{"formula": "Ca-Y-Al compound CaY2Al2", "sg": "Pmmn, orthorhombic", "xc": "r²SCAN", "max. atomic moment [μB]": 0.11, "magnetization [T]": 0.01, "absolute DOS spin polarization at EF [%]": 17, "energy by which FM order is favored over the best competing order [meV per magnetic atom]": 29}
{"formula": "full-Heusler Fe2TiSn", "xc": "r2SCAN+rVV10", "max. atomic moment [μB]": 2.14, "magnetization [T]": 0.00, "absolute DOS spin polarization at EF [%]": 0.0}
{"formula": "lithium calcium iron arsenide (LiCaFeAs2)", "sg": "Cmc2_1, orthorhombic", "xc": "r²SCAN", "max. atomic moment [μB]": 3.18, "magnetization [T]": 0.00, "energy by which FM order is favored over the best competing order [meV per magnetic atom]": -432.7}
{"formula": "Ti-Sn compound TiSn", "sg": "P6/mmm, hexagonal", "xc": "r²SCAN", "max. atomic moment [μB]": 0.78, "magnetization [T]": 0.00, "absolute DOS spin polarization at EF [%]": 0.0, "energy by which FM order is favored over the best competing order [meV per magnetic atom]": -11.3}
{"formula": "hafnium molybdenum germanide (HfMoGe)", "sg": "P-62m, hexagonal", "xc": "r²SCAN", "max. atomic moment [μB]": 0.50, "magnetization [T]": 0.16, "absolute DOS spin polarization at EF [%]": 44, "energy by which FM order is favored over the best competing order [meV per magnetic atom]": 14}
{"formula": "potassium technetium oxide (KTcO3)", "sg": "Pm-3m, cubic", "xc": "r²SCAN", "max. atomic moment [μB]": 0.70, "magnetization [T]": 0.00, "absolute DOS spin polarization at EF [%]": 0.0, "energy by which FM order is favored over the best competing order [meV per magnetic atom]": -33.1}
{"formula": "iron aluminum boride (Fe8Al3B6)", "sg": "Cmmm, orthorhombic", "xc": "r²SCAN", "max. atomic moment [μB]": 2.16, "magnetization [T]": 1.05, "absolute DOS spin polarization at EF [%]": 45, "energy by which FM order is favored over the best competing order [meV per magnetic atom]": 4}
{"formula": "Li-Rh-Cu compound Li2RhCu", "sg": "R-3m, rhombohedral", "xc": "r²SCAN", "remark": "the magnetic order is undecided", "max. atomic moment [μB]": 0.34, "magnetization [T]": 0.00, "absolute DOS spin polarization at EF [%]": 0.0, "energy by which FM order is favored over the best competing order [meV per magnetic atom]": -0.5}
{"formula": "yttrium selenide (YSe)", "sg": "P6_3/mmc, hexagonal", "xc": "r²SCAN", "max. atomic moment [μB]": 0.20, "magnetization [T]": 0.00, "absolute DOS spin polarization at EF [%]": 0.0, "energy by which FM order is favored over the best competing order [meV per magnetic atom]": -17}
{"formula": "cobalt iron silicide (Co2FeSi)", "sg": "Fm-3m, cubic", "xc": "r²SCAN", "max. atomic moment [μB]": 3.10, "magnetization [T]": 1.59, "absolute DOS spin polarization at EF [%]": 70, "experiment": "ordered moment = 2.6 μB (L2_1 full Heusler, for Fe, 300 K, XMCD at L2), saturation magnetisation = 1.546 T (bulk)"}
{"formula": "scandium manganese boride (ScMnB2)", "sg": "Pnma, orthorhombic", "xc": "r²SCAN", "max. atomic moment [μB]": 2.24, "magnetization [T]": 0.00, "absolute DOS spin polarization at EF [%]": 0.0, "energy by which FM order is favored over the best competing order [meV per magnetic atom]": -31.7}
{"formula": "Sc-Co-Be compound ScCo2Be3", "sg": "P6/mmm, hexagonal", "xc": "GGA-PBEsol", "max. atomic moment [μB]": 0.51, "magnetization [T]": 0.00, "absolute DOS spin polarization at EF [%]": 0.0, "energy by which FM order is favored over the best competing order [meV per magnetic atom]": -6}
{"formula": "TlFeSe2", "sg": "Fdd2", "xc": "r2SCAN+rVV10", "max. atomic moment [μB]": 3.40, "magnetization [T]": 0.00, "energy by which FM order is favored over the best competing order [meV per magnetic atom]": -456, "experiment": "TlFeSe2 (C2/m): ordered moment = 2.1 μB (for Fe, moment perpendicular to chain)"}
{"formula": "cubic V3Si", "xc": "r²SCAN", "remark": "the magnetic order is undecided", "max. atomic moment [μB]": 0.18, "magnetization [T]": 0.17, "absolute DOS spin polarization at EF [%]": 32, "energy by which FM order is favored over the best competing order [meV per magnetic atom]": 4}
{"formula": "rubidium manganese zirconium chloride (Rb4MnZr2Cl12)", "sg": "R-3m, rhombohedral", "xc": "r2SCAN+rVV10", "remark": "the magnetic order is undecided", "max. atomic moment [μB]": 4.12, "magnetization [T]": 0.00, "energy by which FM order is favored over the best competing order [meV per magnetic atom]": -1}
{"formula": "lutetium telluride (Lu2Te)", "sg": "R-3m, rhombohedral", "xc": "r2SCAN+rVV10", "max. atomic moment [μB]": 0.07, "magnetization [T]": 0.05, "absolute DOS spin polarization at EF [%]": 6}
{"formula": "uranium vanadium oxide (UVO5)", "sg": "Pbcm, orthorhombic", "xc": "r2SCAN+rVV10", "remark": "the magnetic order is undecided", "max. atomic moment [μB]": 0.78, "magnetization [T]": 0.00, "absolute DOS spin polarization at EF [%]": 0.0, "energy by which FM order is favored over the best competing order [meV per magnetic atom]": -1}
{"formula": "Zr-Pt-Ga compound ZrPtGa", "sg": "F-43m, cubic", "xc": "r²SCAN", "max. atomic moment [μB]": 0.30, "magnetization [T]": 0.19, "absolute DOS spin polarization at EF [%]": 89, "energy by which FM order is favored over the best competing order [meV per magnetic atom]": 39}
{"formula": "Li6NiCo2O6F3", "sg": "P-1, triclinic", "xc": "r2SCAN+U", "max. atomic moment [μB]": 0.97, "magnetization [T]": 0.00, "energy by which FM order is favored over the best competing order [meV per magnetic atom]": -5}
{"formula": "hafnium manganese boride (HfMnB4)", "sg": "Cmmm, orthorhombic", "xc": "r²SCAN", "max. atomic moment [μB]": 1.74, "magnetization [T]": 0.00, "absolute DOS spin polarization at EF [%]": 0.0, "energy by which FM order is favored over the best competing order [meV per magnetic atom]": -29}
{"formula": "Zr-Ni-In compound Zr5NiIn2", "sg": "I4/mcm, tetragonal", "xc": "r2SCAN+rVV10", "remark": "the magnetic order is undecided", "max. atomic moment [μB]": 0.32, "magnetization [T]": 0.00, "absolute DOS spin polarization at EF [%]": 0.0, "energy by which FM order is favored over the best competing order [meV per magnetic atom]": -2}
{"formula": "Mg3Ti5C2O4", "sg": "R-3m, rhombohedral", "xc": "r²SCAN", "max. atomic moment [μB]": 0.71, "magnetization [T]": 0.00, "absolute DOS spin polarization at EF [%]": 0.0, "energy by which FM order is favored over the best competing order [meV per magnetic atom]": -14.2}
{"formula": "Ce2MgNi2", "sg": "P4/mbm", "xc": "r²SCAN", "remark": "the magnetic order is undecided", "max. atomic moment [μB]": 0.50, "magnetization [T]": 0.13, "absolute DOS spin polarization at EF [%]": 34, "energy by which FM order is favored over the best competing order [meV per magnetic atom]": 4}
{"formula": "uranium iron antimonide (U3Fe3Sb4)", "sg": "I-43d, cubic", "xc": "r²SCAN", "max. atomic moment [μB]": 2.53, "magnetization [T]": 0.00, "absolute DOS spin polarization at EF [%]": 100}
{"formula": "sodium cobalt arsenide (NaCoAs)", "sg": "P4/nmm, tetragonal", "xc": "r²SCAN", "remark": "the magnetic order is undecided", "max. atomic moment [μB]": 1.16, "magnetization [T]": 0.00, "absolute DOS spin polarization at EF [%]": 0.0, "energy by which FM order is favored over the best competing order [meV per magnetic atom]": -1.2}
{"formula": "MgAlCrO4", "sg": "Imma", "xc": "r2SCAN+U", "max. atomic moment [μB]": 2.44, "magnetization [T]": 0.00, "energy by which FM order is favored over the best competing order [meV per magnetic atom]": -16}
{"formula": "Mo-Mn compound Mo3Mn", "sg": "Pm-3n, cubic", "xc": "r²SCAN", "max. atomic moment [μB]": 3.13, "magnetization [T]": 0.00, "absolute DOS spin polarization at EF [%]": 0.0, "energy by which FM order is favored over the best competing order [meV per magnetic atom]": -133}
{"formula": "TiCo2Zn", "sg": "Fm-3m", "xc": "r²SCAN", "max. atomic moment [μB]": 1.15, "magnetization [T]": 0.00, "absolute DOS spin polarization at EF [%]": 0.0, "energy by which FM order is favored over the best competing order [meV per magnetic atom]": -40}
{"formula": "barium rhodium hydride (BaRhH3)", "sg": "Pm-3m, cubic", "xc": "r²SCAN", "remark": "the magnetic order is undecided", "max. atomic moment [μB]": 0.07, "magnetization [T]": 0.03, "absolute DOS spin polarization at EF [%]": 3, "energy by which FM order is favored over the best competing order [meV per magnetic atom]": 1.4}
{"formula": "V2CS", "sg": "P6_3/mmc, hexagonal", "xc": "r²SCAN", "remark": "the magnetic order is undecided", "max. atomic moment [μB]": 0.40, "magnetization [T]": 0.00, "absolute DOS spin polarization at EF [%]": 0.0, "energy by which FM order is favored over the best competing order [meV per magnetic atom]": -1.2}
{"formula": "scandium hydride (ScH)", "sg": "Fm-3m, cubic", "xc": "r²SCAN", "max. atomic moment [μB]": 0.08, "magnetization [T]": 0.11, "absolute DOS spin polarization at EF [%]": 17}
{"formula": "zirconium vanadium silicide (ZrVSi)", "sg": "P4/nmm, tetragonal", "xc": "r²SCAN", "remark": "the magnetic order is undecided", "max. atomic moment [μB]": 0.32, "magnetization [T]": 0.00, "absolute DOS spin polarization at EF [%]": 0.0, "energy by which FM order is favored over the best competing order [meV per magnetic atom]": 0.0}